Benchmark for CsCeF5 (P21/c)

Volume. Calculations give 17.31 Å³/atom with DFT-r2SCAN. In the lab it is 17.29 Å³/atom (295 K, diffraction).